DFT results

bismuth(III) sulfide (R-3c, rhombohedral) / r²SCAN+rVV10 shifted to the HSE06 gap / refractive index perpendicular to the c axis at 589 nm: 4.42 / n (E ∥ c, λ = 589 nm): 4.12
KEuO2 (P63/mmc) / r²SCAN shifted to the HSE06 gap / refractive index perpendicular to the c axis at 589 nm: 1.91 / n (E ∥ c, λ = 589 nm): 1.75
Sr2CuO2IBr (I4mm, tetragonal) / r²SCAN+rVV10 shifted to the HSE06 gap / refractive index perpendicular to the c axis at 589 nm: 2.47 / n (E ∥ c, λ = 589 nm): 1.99
Zn2CoBr6 (Ibam) / r²SCAN+U+rVV10 shifted to the HSE06 gap / index of refraction for a-polarized light (589 nm): 1.90 / refractive index nb at 589 nm: 1.87 / n (E ∥ c, λ = 589 nm): 1.87
C15H10BBrF2N2 (P-1, triclinic) / r²SCAN+rVV10 shifted to the HSE06 gap / n at 589 nm along the indicatrix axis 50° from the crystallographic c axis: 1.64 / n at 589 nm along the indicatrix axis 41° from the crystallographic c axis: 2.33 / real part of the refractive index at 589 nm with the electric field 39° off the b axis: 3.24
AgBSe2 (Pna2_1, orthorhombic) / r²SCAN shifted to the HSE06 gap / index of refraction for a-polarized light (589 nm): 2.93 / refractive index nb at 589 nm: 2.94 / n (E ∥ c, λ = 589 nm): 2.99
CsYGeCl6 (P312, trigonal) / r²SCAN+rVV10 shifted to the HSE06 gap / refractive index perpendicular to the c axis at 589 nm: 1.81 / n (E ∥ c, λ = 589 nm): 1.77
Zn3In2O6 (R3m, rhombohedral) / r²SCAN shifted to the HSE06 gap / refractive index perpendicular to the c axis at 589 nm: 2.11 / n (E ∥ c, λ = 589 nm): 2.08
kagome-staircase nickel orthovanadate / r²SCAN+U shifted to the HSE06 gap / index of refraction for a-polarized light (589 nm): 2.33 / refractive index nb at 589 nm: 2.30 / n (E ∥ c, λ = 589 nm): 2.32
Sr2GeTe4 (Ama2) / r²SCAN+rVV10 shifted to the HSE06 gap / index of refraction for a-polarized light (589 nm): 3.35 / refractive index nb at 589 nm: 3.25 / n (E ∥ c, λ = 589 nm): 3.43
nickel manganite (Fdd2, orthorhombic) / r²SCAN+U shifted to the HSE06 gap / index of refraction for a-polarized light (589 nm): 2.36 / refractive index nb at 589 nm: 2.08 / n (E ∥ c, λ = 589 nm): 2.35
Rb4AuHBr2 (P2/m, monoclinic) / r²SCAN+rVV10 shifted to the HSE06 gap / n(589 nm) for E ⊥ bc: 1.78 / n (E ∥ c, λ = 589 nm): 1.79 / refractive index nb at 589 nm: 1.80
kieserite-type MgSeO4·H2O / r²SCAN shifted to the HSE06 gap / n at 589 nm along the indicatrix axis 44° from the crystallographic c axis: 1.63 / refractive index nb at 589 nm: 1.64 / 589 nm refractive index along an indicatrix axis inclined at 17° to a: 1.67
ferric titanate (C2/c, monoclinic) / r²SCAN+U shifted to the HSE06 gap / n (E ∥ c, λ = 589 nm): 2.41 / n(589 nm) for E ⊥ bc: 2.50 / refractive index nb at 589 nm: 2.53; vs expt.: Fe2TiO5 (pseudobrookite, Cmcm): refractive index = 2.39 (at 589 nm)
Bi2Ge2S5 (P-3m1, trigonal) / r²SCAN+rVV10 shifted to the HSE06 gap / refractive index perpendicular to the c axis at 589 nm: 5.99 / n (E ∥ c, λ = 589 nm): 5.02
KNiInCl6 (P312, trigonal) / r²SCAN+U+rVV10 shifted to the HSE06 gap / refractive index perpendicular to the c axis at 589 nm: 1.76 / n (E ∥ c, λ = 589 nm): 1.73
FrRb3Na2Bi2 (P3m1, trigonal) / r²SCAN+rVV10 shifted to the HSE06 gap / refractive index perpendicular to the c axis at 589 nm: 2.91 / n (E ∥ c, λ = 589 nm): 3.10
CdCoCl4 (C2/m) / r²SCAN+U+rVV10 shifted to the HSE06 gap / n(589 nm) for E ⊥ bc: 1.85 / refractive index nb at 589 nm: 1.90 / n (E ∥ c, λ = 589 nm): 1.91
Ba2HfSe4 (P2_1/m, monoclinic) / r²SCAN+rVV10 shifted to the HSE06 gap / n at 589 nm along the indicatrix axis 6° from the crystallographic c axis: 2.46 / refractive index nb at 589 nm: 2.46 / refractive index at 589 nm for light polarized almost perpendicular to the bc plane: 2.48
CaBi6V4O20 (P-1, triclinic) / r²SCAN shifted to the HSE06 gap / real part of the refractive index at 589 nm with the electric field 35° off the b axis: 2.25 / real part of the refractive index at 589 nm with the electric field 55° off the b axis: 2.32 / 589 nm refractive index along an indicatrix axis inclined at 29° to a: 2.33
Lu2MoO6 (I41/acd) / r²SCAN shifted to the HSE06 gap / refractive index perpendicular to the c axis at 589 nm: 2.21 / n (E ∥ c, λ = 589 nm): 2.31
ZnP (Pbca, orthorhombic) / r²SCAN shifted to the HSE06 gap / index of refraction for a-polarized light (589 nm): 4.42 / refractive index nb at 589 nm: 3.98 / n (E ∥ c, λ = 589 nm): 4.12
BaHf(AsO4)2 (C2/m, monoclinic) / r²SCAN shifted to the HSE06 gap / refractive index nb at 589 nm: 1.72 / 589 nm refractive index along an indicatrix axis inclined at 7° to a: 1.74 / n (λ = 589 nm, E nearly ⊥ ab): 1.77
K3VO3Se (R3c, rhombohedral) / r²SCAN shifted to the HSE06 gap / refractive index perpendicular to the c axis at 589 nm: 1.83 / n (E ∥ c, λ = 589 nm): 1.95
C8H8N2 (P2_12_12_1, orthorhombic) / r²SCAN+rVV10 shifted to the HSE06 gap / index of refraction for a-polarized light (589 nm): 1.86 / refractive index nb at 589 nm: 1.77 / n (E ∥ c, λ = 589 nm): 2.05
Cs2CoPd3F12 (P-1, triclinic) / r²SCAN+U shifted to the HSE06 gap / 589 nm refractive index along an indicatrix axis inclined at 10° to a: 2.01 / n at 589 nm along the indicatrix axis 25° from the crystallographic c axis: 2.23 / real part of the refractive index at 589 nm with the electric field 38° off the b axis: 2.64
yttrium sesquitelluride (P-1, triclinic) / r²SCAN shifted to the HSE06 gap+SOC / n (λ = 589 nm, E nearly ⊥ ab): 3.52 / 589 nm refractive index along an indicatrix axis inclined at 16° to a: 3.65 / real part of the refractive index at 589 nm with the electric field 14° off the b axis: 3.67
copper monofluorophosphate (P-1, triclinic) / r²SCAN shifted to the HSE06 gap / n at 589 nm along the indicatrix axis 35° from the crystallographic c axis: 1.56 / real part of the refractive index at 589 nm with the electric field 54° off the b axis: 1.61 / 589 nm refractive index along an indicatrix axis inclined at 6° to a: 1.70
matlockite-type barium fluoride bromide / r²SCAN+rVV10 shifted to the HSE06 gap / refractive index perpendicular to the c axis at 589 nm: 1.80 / n (E ∥ c, λ = 589 nm): 1.79; vs expt.: refractive index = 1.738 (powder, at 589 nm, in the basal plane, grain immersion in white light), refractive index = 1.724 (powder, at 589 nm, along c, grain immersion in white light)
RbLuMgS3 (Cmcm) / r²SCAN+rVV10 shifted to the HSE06 gap / index of refraction for a-polarized light (589 nm): 2.20 / refractive index nb at 589 nm: 2.09 / n (E ∥ c, λ = 589 nm): 2.17
C9H12N4O3 (P-1, triclinic) / r²SCAN+rVV10 shifted to the HSE06 gap / 589 nm refractive index along an indicatrix axis inclined at 36° to a: 1.59 / n at 589 nm along the indicatrix axis 39° from the crystallographic c axis: 1.72 / real part of the refractive index at 589 nm with the electric field 40° off the b axis: 1.81
ScCmSe3 (Cmcm) / r²SCAN shifted to the HSE06 gap / index of refraction for a-polarized light (589 nm): 3.44 / refractive index nb at 589 nm: 3.42 / n (E ∥ c, λ = 589 nm): 3.40